Computed values

## Rb4FeSbCl12 (space group P4/mmm)
MACE-MPA-0 (machine-learned potential) results
V/N: 30.9 Å3/atom

## NaBaHfBiO6 (space group F-43m), -2.25% uniaxial strain along [110]
HSE06@PBE results
calculated bandgap: 3.28 eV

## CoSi2 (space group P6/mmm)
DFT-PBEsol results
ρ: 5.212 g/cc
nearest-neighbor distance averaged over all atoms: 2.417 Å
a-axis lattice constant: 4.127 Å
c-axis length: 2.486 Å
closest interatomic contact involving cobalt: 2.486 Å
measured: CoSi2 (Fm-3m): density = 4.9 g/cm³ (300 K)

## TeMoO6 (space group P4/mmm), at 6 GPa
DFT-PBEsol results
remark: doubtful: the average over energy may be far from the value at the Fermi level itself, and can even change the other way
density of electronic states g(E) within roughly 0.2 eV on either side of the Fermi level: 0.090 states/eV per atom

## BaAg2Se2 (space group I4/mmm)
DFT-PBE results
a-axis lattice constant: 4.244 Å
c-axis length: 14.16 Å
ρ: 6.656 g/cc
nearest-neighbor distance averaged over all atoms: 2.927 Å
minimum first-shell distance around Se: 2.794 Å
largest Se–ligand distance in the first coordination shell: 2.794 Å

## Ag (space group Fm-3m)
DFT-PBE results
density of electronic states g(E) within roughly 0.2 eV on either side of the Fermi level: 0.262 states/eV per atom
⟨vF⟩: 14.26 10⁵ m/s

## Co3Pt3Fe2 (space group R3m)
EAM (force field) results
remark: without LO-TO splitting
top zone-centre optical mode: 285 cm^-1

## NaMg (space group Pmmn)
MACE-MPA-0 (machine-learned potential) results
frequency of the lowest Γ-point optical mode (negative values denote imaginary frequencies): 62.96 cm^-1

## K2Mn2O3 (space group P21/c)
PET-OMat-S (machine-learned potential) results
V/N: 17.1 Å3/atom

## Sc2GaN3 (space group P-3m1), +1.2% (0001) biaxial strain
PET-MAD-S 1.6 (machine-learned potential) results
strain energy: 4.865 meV/atom
average in-plane normal stress (+ tensile, − compressive): 5.982 GPa

## Ba2LaNbS6 (space group C2/m)
WC results
calculated smallest valence-to-conduction band gap at the same k-point: 0.631 eV

## Ba2ZrTiO6 (space group P4/mmm)
HSEsol results
calculated smallest valence-to-conduction band gap at the same k-point: 3.324 eV

## Ti2Fe2Hf2Ge5 (space group Ibam)
DFT-PBE results
maximum site-projected spin moment: 2.160 μ_B

## AgAl5Se8 (space group F-43m)
PBE+D3 results
remark: doubtful: it includes the strain energy of another functional's geometry
ΔEf: -0.76 eV per atom

## Ag2S (space group Cmcm), -1.6% (001) biaxial strain
PW91 results
remark: doubtful: it relaxed to a cell whose proportions differ from the given one's by over 8%
V/N: 22.2 Å3/atom
measured: unstrained Ag2S (P21/c): volume = 18.90 Å³/atom (diffraction)

## Al2AsPO8 (space group P222)
PBE0@PBE results
calculated smallest valence-to-conduction band gap at the same k-point: 6.258 eV

## Nb2V2CN3 (space group Imm2), ε_[001] = +3%, uniaxial
DFT (r2SCAN) results
largest Nb–ligand distance in the first coordination shell: 2.239 Å
mean lateral strain ε_lat: -0.638 %

## cubic BaRuO3
DFT-PBE results
density of electronic states g(E) within roughly 0.2 eV on either side of the Fermi level: 0.459 states/eV per atom
DOS spin polarization near EF: -5.13 %
maximum site-projected spin moment: 1.096 μ_B

## InAlN2 (space group I-42d), +3.6% (001) biaxial strain
PBEsol+D3(BJ) results
calculated smallest valence-to-conduction band gap at the same k-point: 1.183 eV
measured: Al0.5In0.5N (alloy, wurtzite, P63mc): optical gap = 2.56 eV (film, sputtered on sapphire, degenerate n-type 10^20-10^21 cm-3, Burstein-Moss shifted)

## LiNbO3-type LiTaO3, ε_[11-20] = -0.75%, uniaxial
DFT-PBE results
calculated bandgap: 3.79 eV
measured: unstrained LiTaO3 (R3c): band gap = 4.7 eV

## AlBNP (space group P-6m2)
PET-MAD-S 1.6+D3(BJ) (machine-learned potential) results
remark: without LO-TO splitting
top zone-centre optical mode: 1045 cm^-1

## MgCu3S3Se (space group Pm)
DFT-PBE results
V/N: 19.9 Å3/atom

## ThHf2O6 (space group C2/c), constrained to the ThTi2O6 lattice
DFT (r2SCAN) results
⟨ε∞⟩: 4.460
n∞ (orientational average): 2.112

## Cd4Zn2S3Se3 (space group P3m1), +1.5% (0001) biaxial strain
DFT (LDA) results
calculated smallest valence-to-conduction band gap at the same k-point: 0.364 eV